First-principles data

With DFT-PBEsol, we obtain for Hf3Al2B4 (#155) (+1.6% uniaxial strain parallel to [1-100]) a lowest ω_opt(Γ) (< 0 if imaginary) of 112.9 cm^-1. Calculations on Hf2TaN (#65) (lattice fixed to that of Hf2ZrN) with HISS yield a theoretical energy band gap of 0.0 eV. Calculations on LaSeO3Cl (#11) with HISS (remark: doubtful) yield a me* of 1.69 m0. With HISS, we obtain for MgMn3SeTe3 (#5) a me* of 0.36 m0. With DFT-r2SCAN, we obtain for GaAl3BP5 (#160) (+2% biaxial strain in (0001), no Poisson relaxation) (remark: without LO-TO splitting) a highest phonon wavenumber at q = 0 (without LO–TO splitting) of 716 cm^-1. Calculations on ordered Si0.5Ge0.5C (#40) with rev-vdW-DF2 yield a near-Fermi-level density of states (DOS, window half-width ≈ 0.4 eV) of 0.275 states/eV per atom. With PBEsol+SOC, we obtain for Co3PtNi2 (P3m1) a net spin moment of 1.1 Bohr magnetons per atom. Calculations on HfRu2B2 (#139) (at 12 GPa) with DFT-r2SCAN yield a lowest ω_opt(Γ) (< 0 if imaginary) of 133.6 cm^-1. With HSEsol, we obtain for NiTe (#160) an average volume per atom of 18 Å³ per atom. When NiTe (P63/mmc) is measured, the volume is 18.45 Å³/atom (diffraction). Calculations on CuAlSe2 (#84) with DFT-r2SCAN yield a bulk modulus B0 of 13 GPa. In experiments on CuAlSe2 (chalcopyrite, I-42d), the bulk modulus is 84 GPa. With PET-OMat-S (machine-learned potential), we obtain for Cs3AuF6 (#2) (at 4 GPa) an average volume per atom of 21 Å³ per atom. Calculations on In2TaNbO8 (#3) ((010) in-plane biaxial strain of +0.75%) with DFT-r2SCAN yield an average volume per atom of 12 Å³ per atom.